{"formula": "magnesium orthotitanate (Mg2TiO4)", "sg": "C2/m, monoclinic", "xc": "GGA-PBEsol", "atomic volume [Å^3/atom]": 11.5}
{"formula": "PbB2SnO6", "sg": "R-3, rhombohedral", "case": "uniaxial [0001] strain of +2%", "xc": "optPBE-vdW", "atomic volume [Å^3/atom]": 12.7}
{"formula": "Na2PdH6", "sg": "Fm-3m", "case": "+3% uniaxial strain along [001]", "xc": "r²SCAN+D3(BJ)", "atomic volume [Å^3/atom]": 10.4}
{"formula": "MgHg4Se5", "sg": "I-4m2, tetragonal", "xc": "BLYP+D3(BJ)", "atomic volume [Å^3/atom]": 28.1}
{"formula": "SbGaO3", "sg": "Pcca, orthorhombic", "xc": "MACE-MPA-0+D3(BJ) (machine-learned potential)", "atomic volume [Å^3/atom]": 13.6}
{"formula": "Al2Co3RhNi2", "sg": "Fmmm, orthorhombic", "xc": "N12", "atomic volume [Å^3/atom]": 11.5}
{"formula": "Ru2Pt", "sg": "P-62m, hexagonal", "xc": "r²SCAN", "atomic volume [Å^3/atom]": 14.1}
{"formula": "CaAg2Ga3", "sg": "P6/mmm, hexagonal", "xc": "DFT-LDA", "atomic volume [Å^3/atom]": 18.1}
{"formula": "scheelite lutetium niobate", "xc": "r²SCAN", "atomic volume [Å^3/atom]": 11.9}
{"formula": "BaMoO4", "sg": "I41/amd", "xc": "r²SCAN", "atomic volume [Å^3/atom]": 19.1, "experiment": "BaMoO4 (I41/a): volume 16.67 Å³/atom (298 K, diffraction)"}
{"formula": "silver gallium selenide (AgGaSe2)", "sg": "P-4m2, tetragonal", "case": "uniaxial [110] strain of +0.8%", "xc": "PET-OMat-S (machine-learned potential)", "atomic volume [Å^3/atom]": 25.8, "experiment": "unstrained AgGaSe2 (I-42d): volume 24.42 Å³/atom (diffraction)"}
{"formula": "Cs4Au2PBi", "sg": "Amm2, orthorhombic", "xc": "rMS-RPBEl", "atomic volume [Å^3/atom]": 43.8}
{"formula": "ZrWS4", "sg": "Cm, monoclinic", "xc": "r²SCAN+D3(BJ)", "atomic volume [Å^3/atom]": 19.8}
{"formula": "Ti3HfC2N2", "sg": "Cmmm, orthorhombic", "xc": "r²SCAN", "atomic volume [Å^3/atom]": 10.4}
{"formula": "Hf2IrAl3", "sg": "R-3m, rhombohedral", "xc": "SCAN", "atomic volume [Å^3/atom]": 16.2}
{"formula": "Sc2Ni2Ge", "sg": "Immm, orthorhombic", "case": "ε_biax = +3% in the (010) plane", "xc": "HSE03", "atomic volume [Å^3/atom]": 16.3}